Si (silicon) (space group Ia-3), +1.5% uniaxial strain along [001]; SG4; volume 17.8 Å³/atom [expt.: unstrained Si (Ia-3): volume = 18.26 Å³/atom (diffraction)]
ZnCdSSe (space group Cm), +1% biaxial strain in the (001) plane; r2SCAN; volume 24.2 Å³/atom
CuCd2GaTe4 (space group I-42m); SCAN+rVV10; volume 30.4 Å³/atom
Rb2TiF6 (space group Fm-3m); r2SCAN; volume 17.4 Å³/atom
Cs2Mg2Au2Se3S (space group Cm); PBEsol; volume 28.2 Å³/atom
Cd2Zn3Al (space group R-3m); PBEsol; volume 17.3 Å³/atom
hexagonal WSi2 (space group P6222); r2SCAN+rVV10; volume 13.3 Å³/atom [expt.: WSi2 (I4/mmm): volume = 13.48 Å³/atom (diffraction)]
TaS2 (tantalum disulfide) (space group R-3m); vdW-DF; volume 21.6 Å³/atom [expt.: TaS2 (Fmm2): volume = 35.06 Å³/atom (diffraction)]
VPdGa2 (space group P4/mmm); LDA; volume 13.6 Å³/atom
MgHg3ZnTe5 (space group R3m); r2SCAN+D3(BJ)-ATM; volume 33.3 Å³/atom
GaAl3P3Sb (space group Cm), -2% uniaxial strain along [010]; LDA; volume 21.6 Å³/atom
Rb3K3OTe2 (space group Fmm2); MACE-MPA-0 (machine-learned potential); volume 38.2 Å³/atom
AgAlSn (space group F-43m); PBEsol; volume 21.5 Å³/atom
B3P2Sb (space group P3m1), -0.5% biaxial strain in the (0001) plane; r2SCAN; volume 13.6 Å³/atom
CaAgSi3 (space group I4mm); WC; volume 18.7 Å³/atom
GaAlPSb (space group P-4m2), at 6 GPa; MS0; volume 22.7 Å³/atom
NaRb2TlCl6 (space group R-3); PBEsol; volume 28.9 Å³/atom
MgAl2S4 (space group P-42m); vdW-DF; volume 23.0 Å³/atom [expt.: MgAl2S4 (Pnma): volume = 19.10 Å³/atom (diffraction)]
SrPdAgGe2 (space group F222); HSE06; volume 20.7 Å³/atom
CoSi (space group Pnma), -1.2% biaxial strain in the (001) plane; SG4; volume 11.1 Å³/atom
8H-silicon carbide; Vashishta (force field); volume 10.3 Å³/atom [expt.: volume = 10.34 Å³/atom (8-layer polytype, diffraction)]
C2HgN2S2 (space group P2_1/c); HSE06+D3(BJ); volume 19.2 Å³/atom [expt.: C2HgN2S2 (C2/m): volume = 20.12 Å³/atom (diffraction)]
hexagonal vanadium disilicide; MACE-MPA-0 (machine-learned potential); volume 12.6 Å³/atom [expt.: volume = 12.82 Å³/atom (diffraction)]
Ce2TeH4 (space group R-3m); r2SCAN; volume 15.8 Å³/atom